Computed values

ScInN₂ in No. 123 | WC (remark: doubtful) | hole conductivity effective mass (directional harmonic mean): 0.523 m₀
HfSnN₂Cl₂, 2D slab | PBEsol (remark: doubtful) | electron affinity χ: 4.91 eV
SnGe₂SeTe₂ in No. 156 | PBEsol | V/N: 26.2 A^3/atom
CSi₇ in No. 115 | GFN1-xTB (tight binding) | calculated energy gap: 0.00 eV
corundum-type In₂O₃, +1.5% uniaxial strain along [0001] | PBE0@PBE | calculated energy gap: 3.36 eV [measured: unstrained In2O3 (rhombohedral (corundum-type), from the matched diffraction card and hexagonal indexing, R-3c): optical gap = 3.08 eV (powder, UV-visible absorption)]
CoNiGe₂ in No. 26, +1% uniaxial strain along [010] | MACE-MPA-0 (machine-learned potential) | V/N: 13.5 A^3/atom
CrCo2Al in Fm-3m | LDA | net spin moment: 0.75 Bohr magnetons per atom [measured: saturation moment per atom = 0.388 μB]
Mg₄ZnO₅ in No. 166, +3% biaxial strain in the (10-10) plane | rigid-ion Morse (force field) | elastic strain energy: 16.87 meV/atom | average in-plane stress (tensile positive): 9.052 GPa
GeZr₂O₆ in No. 21 | PBE | formation energy: -2.69 eV atom⁻¹
rhombohedral MoS₂ | GFN1-xTB (tight binding) (remark: doubtful: it relaxed to a cell whose proportions differ from the given one's by over 8%) | arithmetic mean of the Voigt and Reuss shear moduli: 26.11 GPa | E_VRH: 67.25 GPa | C11: 151.0 GPa | C12: 44.15 GPa | C13: 12.33 GPa [measured: MoS2 (phase not stated): Young's modulus = 270 GPa (2D material)]
MoN in No. 194 | PBEsol | cell parameter a: 2.833 angstrom | lattice parameter c: 11.31 angstrom | density: 9.291 g/cc | mean NN distance: 2.147 angstrom | min. Mo–1NN distance: 2.131 angstrom | maximum first-shell bond length around molybdenum: 2.193 angstrom [measured: MoN (hexagonal): density = 9.2 g/cm³ (298 K)]
GaAlN₂ in No. 8 | PET-OMat-S+D3(BJ) (machine-learned potential) | V/N: 11.0 A^3/atom
MgCdTe2 in P3m1 | GLLB-SC | me*: 0.14 m₀
CaSSe4 in Pmn21 | rev-vdW-DF2 | V/N: 33.2 A^3/atom
PbAl2ZrO6 in P4/mmm, at 16 GPa | PBEsol | cell parameter a: 3.616 angstrom | lattice parameter c: 7.291 angstrom | density: 7.811 g/cc | mean NN distance: 1.949 angstrom | min. Pb–1NN distance: 2.557 angstrom | maximum first-shell bond length around lead: 2.750 angstrom
TaTiN2 in P4/mmm, +2.4% biaxial strain in the (001) plane | r²SCAN | average DOS within approximately ±0.2 eV of the Fermi level: 0.448 states/eV per atom | mean carrier speed at the Fermi energy: 8.267 10⁵ m/s | average in-plane stress (tensile positive): 16.20 GPa
α-SeBr, +0.8% biaxial strain in the (010) plane | HSE06@PBE | calculated lowest direct band-gap energy E_dir: 2.185 eV
AgIn₃ in No. 65 | PBEsol | calculated energy gap: 0.00 eV
GeSb₂Se₂Te₂, 2D slab | r²SCAN | calculated lowest direct band-gap energy E_dir: 0.729 eV
Hf₂TiS₃Se₃, 2D slab, +1% biaxial strain in its plane | PBE | electron affinity χ: 5.28 eV
CuPt-type PtAg | MACE-MPA-0 (machine-learned potential) | V/N: 16.4 A^3/atom
RuCoNiGe₆ in No. 15 | PBEsol | V/N: 15.4 A^3/atom
RhNi₄ in No. 166 | PBEsol | average DOS within approximately ±0.2 eV of the Fermi level: 1.583 states/eV per atom | spin polarisation in the vicinity of the Fermi level: -61.56 % | largest local magnetic moment (spin contribution): 0.805 μ_B
TiSi in No. 65, -1.6% biaxial strain in the (010) plane | AM05 | average DOS within approximately ±0.2 eV of the Fermi level: 0.563 states/eV per atom | elastic strain energy: 6.416 meV/atom | average in-plane stress (tensile positive): -4.124 GPa